First-principles data

β-GaSe was studied in Boltzmann equation in r2SCAN+rVV10, where its Wigner coherence term as a fraction of the total lattice thermal conductivity at 300 K (r2SCAN, Boltzmann transport) equals 0.21 %, its ratio of maximum to minimum directional lattice thermal conductivity at 300 K from the Boltzmann transport equation with the r2SCAN functional equals 15.09, its smallest principal value of the lattice thermal conductivity tensor at 300 K from the Boltzmann transport equation with r²SCAN equals 1.76 W m⁻¹ K⁻¹, its r2SCAN Boltzmann-equation mean phonon linewidth relative to frequency at 300 K equals 0.71 % and its Tr(κ_L)/3 at 300 K from DFT (r2SCAN) and the Boltzmann transport equation equals 18.29 W m⁻¹ K⁻¹. In the lab, GaSe (P-6m2) shows a thermal conductivity of 16.2 W/(m K) (single crystal, in the basal plane, 300 K, read from curves of Guseinov & Rasulov 1966).

Within Boltzmann equation in r2SCAN, Cd4Al6O12Te (space group I-43m, #217) is found to have a Wigner coherence term as a fraction of the total lattice thermal conductivity at 300 K (r2SCAN, Boltzmann transport) of 5.00 % and a r2SCAN Boltzmann-equation mean phonon linewidth relative to frequency at 300 K of 1.30 %.

Within Boltzmann equation in r2SCAN, GeSiO4 (space group I-4, #82) is found to have a Wigner coherence term as a fraction of the total lattice thermal conductivity at 300 K (r2SCAN, Boltzmann transport) of 2.00 %, a ratio of maximum to minimum directional lattice thermal conductivity at 300 K from the Boltzmann transport equation with the r2SCAN functional of 1.47, a smallest principal value of the lattice thermal conductivity tensor at 300 K from the Boltzmann transport equation with r²SCAN of 8.99 W m⁻¹ K⁻¹, a r2SCAN Boltzmann-equation mean phonon linewidth relative to frequency at 300 K of 1.70 % and a r²SCAN-calculated mean κ_ph at 300 K of 11.78 W m⁻¹ K⁻¹.

Within Boltzmann equation in r2SCAN, AuInSe2 (space group I-42m, #121) is found to have a Wigner coherence term as a fraction of the total lattice thermal conductivity at 300 K (r2SCAN, Boltzmann transport) of 4.51 %, a ratio of maximum to minimum directional lattice thermal conductivity at 300 K from the Boltzmann transport equation with the r2SCAN functional of 3.12, a smallest principal value of the lattice thermal conductivity tensor at 300 K from the Boltzmann transport equation with r²SCAN of 1.08 W m⁻¹ K⁻¹, a r2SCAN Boltzmann-equation mean phonon linewidth relative to frequency at 300 K of 1.84 % and a r²SCAN-calculated mean κ_ph at 300 K of 2.61 W m⁻¹ K⁻¹.

Within Boltzmann equation in r2SCAN+rVV10, Ag2CdSiTe3Se (space group Cm, #8) is found to have a Wigner coherence term as a fraction of the total lattice thermal conductivity at 300 K (r2SCAN, Boltzmann transport) of 20.29 %, a r2SCAN+rVV10 anisotropy ratio (max/min) of the lattice thermal conductivity at 300 K of 1.38, a lowest directional κ_L at 300 K (r2SCAN+vdW) of 0.44 W m⁻¹ K⁻¹, a r2SCAN+vdW average phonon linewidth-to-frequency ratio at 300 K of 7.1 % and a Tr(κ_L)/3 at 300 K from DFT (r2SCAN) and the Boltzmann transport equation of 0.55 W m⁻¹ K⁻¹.

KLa2NbO6 (space group C2/m) was studied in Boltzmann equation in r2SCAN, where its Wigner coherence term as a fraction of the total lattice thermal conductivity at 300 K (r2SCAN, Boltzmann transport) equals 11.06 %, its ratio of maximum to minimum directional lattice thermal conductivity at 300 K from the Boltzmann transport equation with the r2SCAN functional equals 1.52, its κ_lat along the lowest-conductivity axis (T = 300 K, r²SCAN) equals 3.02 W m⁻¹ K⁻¹, its r2SCAN Boltzmann-equation mean phonon linewidth relative to frequency at 300 K equals 2.41 % and its Tr(κ_L)/3 at 300 K from DFT (r2SCAN) and the Boltzmann transport equation equals 3.85 W m⁻¹ K⁻¹.

Y3ScS6 (space group Pnnm, #58) was studied in Boltzmann equation in r2SCAN, where its Wigner coherence term as a fraction of the total lattice thermal conductivity at 300 K (r2SCAN, Boltzmann transport) equals 17.80 %, its ratio of maximum to minimum directional lattice thermal conductivity at 300 K from the Boltzmann transport equation with the r2SCAN functional equals 2.87, its κ_lat along the lowest-conductivity axis (T = 300 K, r²SCAN) equals 1.31 W m⁻¹ K⁻¹, its r2SCAN Boltzmann-equation mean phonon linewidth relative to frequency at 300 K equals 1.99 % and its Tr(κ_L)/3 at 300 K from DFT (r2SCAN) and the Boltzmann transport equation equals 2.21 W m⁻¹ K⁻¹.

Be2SnGeSb4 (space group I-4) was studied in Boltzmann equation in r2SCAN, where its Wigner coherence term as a fraction of the total lattice thermal conductivity at 300 K (r2SCAN, Boltzmann transport) equals 0.22 %, its ratio of maximum to minimum directional lattice thermal conductivity at 300 K from the Boltzmann transport equation with the r2SCAN functional equals 1.09, its smallest principal value of the lattice thermal conductivity tensor at 300 K from the Boltzmann transport equation with r²SCAN equals 21.34 W m⁻¹ K⁻¹, its r2SCAN Boltzmann-equation mean phonon linewidth relative to frequency at 300 K equals 0.45 % and its Tr(κ_L)/3 at 300 K from DFT (r2SCAN) and the Boltzmann transport equation equals 22.63 W m⁻¹ K⁻¹.

Within Boltzmann equation in r2SCAN, Cr4SnSe8 (space group F-43m, #216) is found to have a Wigner coherence term as a fraction of the total lattice thermal conductivity at 300 K (r2SCAN, Boltzmann transport) of 2.33 % and a r2SCAN Boltzmann-equation mean phonon linewidth relative to frequency at 300 K of 0.88 %.

MgZn2BeO4 (space group I-42m, #121) was studied in Boltzmann equation in r2SCAN, where its Wigner coherence term as a fraction of the total lattice thermal conductivity at 300 K (r2SCAN, Boltzmann transport) equals 1.12 %, its ratio of maximum to minimum directional lattice thermal conductivity at 300 K from the Boltzmann transport equation with the r2SCAN functional equals 1.15, its smallest principal value of the lattice thermal conductivity tensor at 300 K from the Boltzmann transport equation with r²SCAN equals 26.21 W m⁻¹ K⁻¹, its r2SCAN Boltzmann-equation mean phonon linewidth relative to frequency at 300 K equals 0.72 %, its Tr(κ_L)/3 at 300 K from DFT (r2SCAN) and the Boltzmann transport equation equals 28.88 W m⁻¹ K⁻¹ and its direction-averaged κ_L (r2SCAN, 300 K, 20 nm grains) equals 8.09 W m⁻¹ K⁻¹.

Cu2HgSiSe4 (space group Pmn21, #31) was studied in Boltzmann equation in r2SCAN, where its Wigner coherence term as a fraction of the total lattice thermal conductivity at 300 K (r2SCAN, Boltzmann transport) equals 9.42 %, its κ_ph anisotropy (most conductive over least conductive direction) at T = 300 K in r2SCAN equals 1.37, its κ_lat along the lowest-conductivity axis (T = 300 K, r²SCAN) equals 1.04 W m⁻¹ K⁻¹, its r2SCAN average phonon linewidth-to-frequency ratio at 300 K equals 4.2 % and its Tr(κ_L)/3 at 300 K from DFT (r2SCAN) and the Boltzmann transport equation equals 1.22 W m⁻¹ K⁻¹.

InGeS3 (space group P-31m, #162) was studied in Boltzmann equation in r2SCAN+rVV10, where its Wigner coherence term as a fraction of the total lattice thermal conductivity at 300 K (r2SCAN, Boltzmann transport) equals 2.89 %, its r2SCAN+rVV10 anisotropy ratio (max/min) of the lattice thermal conductivity at 300 K equals 3.79, its smallest principal value of the lattice thermal conductivity tensor at 300 K from the Boltzmann transport equation with r²SCAN equals 1.91 W m⁻¹ K⁻¹ and its r2SCAN+vdW average phonon linewidth-to-frequency ratio at 300 K equals 2.1 %.

TaRuSb (space group F-43m, #216) was studied in Boltzmann equation in r2SCAN, where its Wigner coherence term as a fraction of the total lattice thermal conductivity at 300 K (r2SCAN, Boltzmann transport) equals 0.28 %, its ratio of maximum to minimum directional lattice thermal conductivity at 300 K from the Boltzmann transport equation with the r2SCAN functional equals 1.00, its smallest principal value of the lattice thermal conductivity tensor at 300 K from the Boltzmann transport equation with r²SCAN equals 22.43 W m⁻¹ K⁻¹, its r2SCAN Boltzmann-equation mean phonon linewidth relative to frequency at 300 K equals 0.49 % and its r²SCAN-calculated mean κ_ph at 300 K equals 22.4 W m⁻¹ K⁻¹.

Within Boltzmann equation in r2SCAN, MgAs2 (space group I4122) is found to have a Wigner coherence term as a fraction of the total lattice thermal conductivity at 300 K (r2SCAN, Boltzmann transport) of 1.00 %, a ratio of maximum to minimum directional lattice thermal conductivity at 300 K from the Boltzmann transport equation with the r2SCAN functional of 1.47, a smallest principal value of the lattice thermal conductivity tensor at 300 K from the Boltzmann transport equation with r²SCAN of 6.24 W m⁻¹ K⁻¹, a r2SCAN Boltzmann-equation mean phonon linewidth relative to frequency at 300 K of 0.80 %, a Tr(κ_L)/3 at 300 K from DFT (r2SCAN) and the Boltzmann transport equation of 7.22 W m⁻¹ K⁻¹ and a direction-averaged κ_L (r2SCAN, 300 K, 50 nm grains) of 3.3 W m⁻¹ K⁻¹.

Within Boltzmann equation in r2SCAN, sodalite-type Ca4Al6O13 is found to have a Wigner coherence term as a fraction of the total lattice thermal conductivity at 300 K (r2SCAN, Boltzmann transport) of 7.79 %, a ratio of maximum to minimum directional lattice thermal conductivity at 300 K from the Boltzmann transport equation with the r2SCAN functional of 1.00, a smallest principal value of the lattice thermal conductivity tensor at 300 K from the Boltzmann transport equation with r²SCAN of 6.15 W m⁻¹ K⁻¹, a r2SCAN average phonon linewidth-to-frequency ratio at 300 K of 1.5 % and a r²SCAN-calculated mean κ_ph at 300 K of 6.15 W m⁻¹ K⁻¹.

Within Boltzmann equation in r2SCAN, LaMnSbO6 (space group P312, #149) is found to have a Wigner coherence term as a fraction of the total lattice thermal conductivity at 300 K (r2SCAN, Boltzmann transport) of 2.19 % and a r2SCAN Boltzmann-equation mean phonon linewidth relative to frequency at 300 K of 1.00 %.

stannite Cu2HgGeTe4 (space group I-42m, #121) was studied in Boltzmann equation in r2SCAN, where its Wigner coherence term as a fraction of the total lattice thermal conductivity at 300 K (r2SCAN, Boltzmann transport) equals 2.57 % and its r2SCAN Boltzmann-equation mean phonon linewidth relative to frequency at 300 K equals 2.28 %.

Cd3ZnS4 (space group P-43m, #215) was studied in Boltzmann equation in r2SCAN+rVV10, where its Wigner coherence term as a fraction of the total lattice thermal conductivity at 300 K (r2SCAN, Boltzmann transport) equals 2.14 %, its ratio of maximum to minimum directional lattice thermal conductivity at 300 K from the Boltzmann transport equation with the r2SCAN functional equals 1.00, its smallest principal value of the lattice thermal conductivity tensor at 300 K from the Boltzmann transport equation with r²SCAN equals 9.38 W m⁻¹ K⁻¹, its r2SCAN Boltzmann-equation mean phonon linewidth relative to frequency at 300 K equals 0.85 % and its Tr(κ_L)/3 at 300 K from DFT (r2SCAN) and the Boltzmann transport equation equals 9.38 W m⁻¹ K⁻¹.

Within Boltzmann equation in r2SCAN, Tl2HfTe3 (space group P21/m, #11) is found to have a Wigner coherence term as a fraction of the total lattice thermal conductivity at 300 K (r2SCAN, Boltzmann transport) of 20.37 %, a ratio of maximum to minimum directional lattice thermal conductivity at 300 K from the Boltzmann transport equation with the r2SCAN functional of 2.63, a smallest principal value of the lattice thermal conductivity tensor at 300 K from the Boltzmann transport equation with r²SCAN of 0.28 W m⁻¹ K⁻¹, a r2SCAN Boltzmann-equation mean phonon linewidth relative to frequency at 300 K of 4.57 % and a r²SCAN-calculated mean κ_ph at 300 K of 0.444 W m⁻¹ K⁻¹.

Within Boltzmann equation in r2SCAN+rVV10, Ca3Ga2P4 (space group C2/c, #15) is found to have a Wigner coherence term as a fraction of the total lattice thermal conductivity at 300 K (r2SCAN, Boltzmann transport) of 11.16 %, a ratio of maximum to minimum directional lattice thermal conductivity at 300 K from the Boltzmann transport equation with the r2SCAN functional of 1.35, a smallest principal value of the lattice thermal conductivity tensor at 300 K from the Boltzmann transport equation with r²SCAN of 2.10 W m⁻¹ K⁻¹, a r2SCAN Boltzmann-equation mean phonon linewidth relative to frequency at 300 K of 2.38 % and a Tr(κ_L)/3 at 300 K from DFT (r2SCAN) and the Boltzmann transport equation of 2.53 W m⁻¹ K⁻¹.

La3GaO6 (space group Cmc21) was studied in Boltzmann equation in r2SCAN, where its Wigner coherence term as a fraction of the total lattice thermal conductivity at 300 K (r2SCAN, Boltzmann transport) equals 11.48 %, its ratio of maximum to minimum directional lattice thermal conductivity at 300 K from the Boltzmann transport equation with the r2SCAN functional equals 1.65, its smallest principal value of the lattice thermal conductivity tensor at 300 K from the Boltzmann transport equation with r²SCAN equals 2.54 W m⁻¹ K⁻¹, its r2SCAN Boltzmann-equation mean phonon linewidth relative to frequency at 300 K equals 2.58 % and its r²SCAN-calculated mean κ_ph at 300 K equals 3.2 W m⁻¹ K⁻¹.

Al2SbAs (space group I-42d) was studied in Boltzmann equation in r2SCAN+rVV10, where its Wigner coherence term as a fraction of the total lattice thermal conductivity at 300 K (r2SCAN, Boltzmann transport) equals 1.00 %, its ratio of maximum to minimum directional lattice thermal conductivity at 300 K from the Boltzmann transport equation with the r2SCAN functional equals 1.08, its smallest principal value of the lattice thermal conductivity tensor at 300 K from the Boltzmann transport equation with r²SCAN equals 39.49 W m⁻¹ K⁻¹, its r2SCAN Boltzmann-equation mean phonon linewidth relative to frequency at 300 K equals 0.20 % and its mean phonon thermal conductivity κ_ph at 300 K calculated using r2SCAN with van der Waals corrections equals 41.64 W m⁻¹ K⁻¹.

ilmenite-type MgGeO3 (space group R-3) was studied in Boltzmann equation in r2SCAN, where its Wigner coherence term as a fraction of the total lattice thermal conductivity at 300 K (r2SCAN, Boltzmann transport) equals 2.17 %, its κ_ph anisotropy (most conductive over least conductive direction) at T = 300 K in r2SCAN equals 1.26, its κ_lat along the lowest-conductivity axis (T = 300 K, r²SCAN) equals 14.44 W m⁻¹ K⁻¹, its r2SCAN average phonon linewidth-to-frequency ratio at 300 K equals 1.2 % and its Tr(κ_L)/3 at 300 K from DFT (r2SCAN) and the Boltzmann transport equation equals 16.96 W m⁻¹ K⁻¹.

MgGeSb2 (space group I-42d) was studied in Boltzmann equation in r2SCAN+rVV10, where its Wigner coherence term as a fraction of the total lattice thermal conductivity at 300 K (r2SCAN, Boltzmann transport) equals 1.08 %, its ratio of maximum to minimum directional lattice thermal conductivity at 300 K from the Boltzmann transport equation with the r2SCAN functional equals 1.01, its smallest principal value of the lattice thermal conductivity tensor at 300 K from the Boltzmann transport equation with r²SCAN equals 8.02 W m⁻¹ K⁻¹, its r2SCAN Boltzmann-equation mean phonon linewidth relative to frequency at 300 K equals 0.84 % and its Tr(κ_L)/3 at 300 K from DFT (r2SCAN) and the Boltzmann transport equation equals 8.05 W m⁻¹ K⁻¹.